Calculated properties

[r2SCAN+SOC] α-Ta2C (#164), under biaxial strain of +1.6% in the (11-20) plane, other dimensions fixed: DOS near EF (about ±0.2 eV) = 0.194 states/eV per atom, E_strain = 13.76 meV per atom, mean in-plane stress σ∥ (positive = tensile) = 9.676 GPa
[WC] metacinnabar (HgS), +3% (001) biaxial strain: E_strain = 5.947 meV per atom, mean in-plane stress σ∥ (positive = tensile) = 1.215 GPa
[DFT-LDA] Bi2 I2 S1 Te1 (#156): lowest Γ-point phonon frequency excluding acoustic modes (imaginary reported as negative) = 19.82 cm-1
[r2SCAN meta-GGA] GaBAs2 (R3m), at 5 GPa: calculated smallest direct gap = 0.769 eV
[DFT (PBEsol)] Ag1 C1 N1 S1 (#160), uniaxial [1-100] strain of +1.5%: cell volume per atom = 22 Å3/atom [experimental value: unstrained Ag1 C1 N1 S1 (C2/c): volume 18.00 Å³/atom (293 K, diffraction)]
[MS1] BaLaZn2Si2 (P-3m1), +2% biaxial strain in the (0001) plane: DOS near EF (about ±0.2 eV) = 0.519 states/eV per atom
[r2SCAN+SOC] Ag4 Au3 (#71), uniaxial [010] strain of +3.6%: calculated electronic band gap = 0.0 eV
[DFT (PBEsol)] Ca1 F6 Rb2 Zn1 (#225): enthalpy of formation = -3.0 eV atom⁻¹
[rVV10] S2 Te4 Ti3 (#156), at 2 GPa: cell volume per atom = 24 Å3/atom
[r2SCAN meta-GGA] AlSbO4 (P21/c): density = 5.733 g/cm^3, average nearest-neighbor distance ⟨dNN⟩ = 1.910 angstrom, lattice parameter a = 5.392 angstrom, b = 4.565 angstrom, c lattice constant = 5.475 angstrom, lattice angle β of the conventional cell = 113.9 degrees
[DFT (PBEsol)] Ge1 Mo1 Si3 V1 (#8), under biaxial strain of +4.5% in the (100) plane, other dimensions fixed: lowest Γ-point phonon frequency excluding acoustic modes (imaginary reported as negative) = 150.0 cm-1
[HISS+SOC] Au1 Pd1 Sn1 (#44) (remark: doubtful: it relaxed to a cell whose proportions differ from the given one's by over 8%): DOS near EF (about ±0.4 eV) = 0.309 states/eV per atom
[rSCAN] C5 Si3 Ta2 (#156), uniaxial [0001] strain of -2.25%: DOS near EF (about ±0.2 eV) = 0.262 states/eV per atom
[r2SCAN+D3(BJ)] Pt1 S1 Se3 Ti1 (#6), -0.75% (100) biaxial strain: cell volume per atom = 21 Å3/atom
[DFT (PBEsol)] Mo4 Nb3 Ti2 (#164): K0 = 201 GPa
[GW (G0W0@r2SCAN)] As1 Be4 Na4 P3 (#107), at 3 GPa: calculated smallest direct gap = 2.621 eV
[SevenNet-0 (machine-learned potential)] Ge1 N2 O1 Ti1 (#107): cell volume per atom = 14 Å3/atom
[DFT-LDA] YScV2O8 (I-4), +0.75% biaxial strain in the (001) plane: E_strain = 1.244 meV per atom, mean in-plane stress σ∥ (positive = tensile) = 2.460 GPa
[r2SCAN meta-GGA] Cd2AgZn (P4mm), on the lattice of Au2AgZn: out-of-plane (c-axis) ρλ product = 10.70 10⁻¹⁶ Ω m²
[r2SCAN meta-GGA] Cu1 Ni1 Sb2 Sr2 (#187): DOS near EF (about ±0.2 eV) = 0.543 states/eV per atom
[AM05] Cd4 S5 Sn1 (#139): cell volume per atom = 21 Å3/atom
[DFT-LDA] AlB2-type YB2: enthalpy of formation = -0.6 eV atom⁻¹
[DFT (PBEsol)] Ti2TaSi2 (P4/mbm): enthalpy of formation = -0.8 eV atom⁻¹
[DFT (PBEsol)] Al2 Hf1 O5 (#15): calculated smallest direct gap = 4.199 eV
[DFT (PBEsol)] HgGa2S2Se2 (C2), at 2 GPa (remark: doubtful): static εr = 12
[DSH] F1 In1 Li2 O2 (#164): calculated smallest direct gap = 6.226 eV
[r2SCAN meta-GGA] Ag2 As2 Hf1 (#164): enthalpy of formation = -0.4 eV atom⁻¹
[r2SCAN-L] H6 I1 Na1 (#166): cell volume per atom = 18 Å3/atom
[PET-OMAD-S (machine-learned potential)] Nb3 Ta4 (#166): enthalpy of formation = 0.0 eV atom⁻¹
[r2SCAN meta-GGA] Pd3 W1 (#139), fixed NbPd3 cell: lowest Γ-point phonon frequency excluding acoustic modes (imaginary reported as negative) = 102.0 cm-1
[GFN1-xTB (tight binding)] Pt (Fm-3m): cell volume per atom = 17 Å3/atom [experimental value: volume 15.08 Å³/atom (diffraction)]
[SevenNet-0 (machine-learned potential)] InGa2AlSb2As2 (Cm): Debye temperature from elastic constants = 210.0 K